Computed values

Ba2HfZrO6 (Fm-3m); GGA-PBEsol; lowest optical phonon frequency at Γ (imaginary shown as negative) 29.15 cm^-1
GaTe, sheet, +1.5% biaxial strain in its plane; HSE06@PBE; electron affinity 3.72 eV
FeCo2Ni (P4mm), constrained to the FeCo2Pd lattice; revPBE; D(E) averaged from about 0.2 eV below to about 0.2 eV above EF 0.945 states/eV per atom; mean Fermi speed 3.106 10⁵ m/s; spin polarization around the Fermi energy -62.84 %; maximum local spin moment 2.800 μB
HfWN2 (P-6m2); WC (remark: doubtful: it includes the strain energy of another functional's geometry); formation enthalpy -1.30 eV per atom
Bi2Se2Te, sheet, -2% biaxial strain in its plane; GGA-PBE; average nearest-neighbor distance 2.948 Å; thickness between the outermost atoms 7.461 Å; distance from tellurium to the closest atom in its first coordination shell 3.246 Å; longest Te–neighbour distance in the first coordination sphere 3.246 Å
InPbTe2 (P4/mmm); MACE-MPA-0 (machine-learned potential); bulk modulus B 36 GPa
anatase-type zirconia (I41/amd), +3% [001] uniaxial strain, lateral dimensions fixed; GW (G₀W₀@PBEsol); calculated direct band gap 5.981 eV [experiment: unstrained ZrO2 (monoclinic, P21/c): smallest direct gap = 5.3 eV (electron energy loss spectroscopy)]
thiospinel CuTi2S4 (Fd-3m), +2% biaxial strain parallel to (001); DFT-LDA; E(ε) − E(0) 6.299 meV/atom; ⟨σ∥⟩ (tension positive) 2.878 GPa
SnSi5 (P3m1), constrained to the GeSi5 lattice; GFN1-xTB (tight binding); bulk modulus B 100 GPa
ordered Mg0.5Cd0.5SnO3 (Pmn21); GGA-PBE (remark: doubtful); hole conductivity effective mass (directional harmonic mean) 1.948 m_e
GeScSbS4 (I-4m2); GGA-PBE; formation enthalpy -0.75 eV per atom
SnTiS4 (P-4m2); PET-OMat-S (machine-learned potential); V/N 21.1 Å^3/atom